BBaF2InO3 in P-62c by r2SCAN => computed band gap 4.41 eV
Ti2Ni2GeSi3 in Pm, +2% biaxial strain in the (001) plane by LDA => computed band gap 0.00 eV
rock-salt rubidium hydride in Fm-3m by GW (G0W0@PBE) => computed band gap 5.25 eV [experimental value: band gap 4.91 eV (powder, optical transmission)]
Nb2O5 in Pmm2, +1% biaxial strain in the (010) plane by r2SCAN => computed band gap 1.79 eV [experimental value: unstrained Nb2O5 (phase not stated): band gap 3.49 eV (approximate)]
Pb4S3Se in R-3m by PBE0 => computed band gap 1.51 eV
rhombohedral AlBiO3 by PBE => computed band gap 2.76 eV
AlBrCuI3 in Cm, 1.5 GPa by HSE03 => computed band gap 1.27 eV
Ag2BaS4Sn in I222 by PBEsol => computed band gap 0.40 eV [experimental value: band gap 1.77 eV (powder, UV-Vis-NIR diffuse reflectance)]
O2RbSb in C2/c by HSE06@PBE => computed band gap 3.19 eV
SSeW, atomically thin sheet by HSEsol => computed band gap 2.38 eV
BGa3Sb4 in R3m by LDA => computed band gap 0.00 eV
As3In4Sb in Amm2 by LDA => computed band gap 0.00 eV
Ge6Si5Sn in Cm, under uniaxial strain of +1.2% in the [100] direction by HSE06@PBE => computed band gap 0.80 eV
strontium selenate in F-43m by HSE06@PBE => computed band gap 4.77 eV
CdMg2Sb2 in P-3m1 by PBE => computed band gap 0.00 eV
hafnium zirconate in P21/c by HSE06@PBE => computed band gap 5.69 eV
WMoO6 in Pm, -1.2% uniaxial strain along [010] by optB88-vdW => computed band gap 1.56 eV
CdS4Zn3 in P-43m by GW (G0W0@PBEsol) => computed band gap 2.70 eV [experimental value: Cd0.25Zn0.75S (alloy, P63mc): band gap 3.2 eV (film, optical absorption)]
Nb3Se6V in P6322, under uniaxial strain of +0.75% in the [1-100] direction by PBEsol => computed band gap 0.00 eV
Zn5S4Se in R3m by PBE0+D3(BJ) => computed band gap 3.26 eV
ClIS in R-3 by r2SCAN+rVV10 => computed band gap 1.54 eV
MoO12W3 in Pmm2 by PBE0 => computed band gap 2.18 eV
zinc-blende ZnTe, (001)-plane biaxial strain: +0.75% by HSE06 => computed band gap 1.90 eV [experimental value: unstrained ZnTe (cubic, F-43m): band gap 2.25 eV (300 K)]
TaW3Si8 in Pmmm by PBE => computed band gap 0.00 eV
GeO4Si in Cmmm, under uniaxial strain of +0.5% in the [100] direction by GW (G0W0@PBE) => computed band gap 5.02 eV
zinc-blende ZnSe in F-43m by HSE06@PBE => computed band gap 2.33 eV [experimental value: band gap 2.6 eV (cubic)]
TiMoN2 in P-6 by WC => computed band gap 0.00 eV
gallium mononitride in P63/mmc, input structure in space group P63/mmc by GW (G0W0@PBEsol) => computed band gap 2.10 eV [experimental value: GaN (hexagonal): band gap 3.4 eV (298 K, direct, approximate)]
MgO2Zn in P3m1, under uniaxial strain of -1.5% in the [1-100] direction, other dimensions fixed by HSE06@PBE => computed band gap 3.49 eV [experimental value: MgO2Zn (alloy, P63mc): band gap 4.5 eV (film)]
NiTi in P21/m by SCAN => computed band gap 0.00 eV [experimental value: band gap 0 eV (martensite, metallic, no gap)]
yttrium orthotantalate in P-4m2 by r2SCAN => computed band gap 2.84 eV [experimental value: YTaO4 (P2/c): band gap 5.1 eV (powder, absorption edge and luminescence excitation)]
Ba2Au3Sb3O8 in R32, at 5 GPa by PW91 => computed band gap 0.00 eV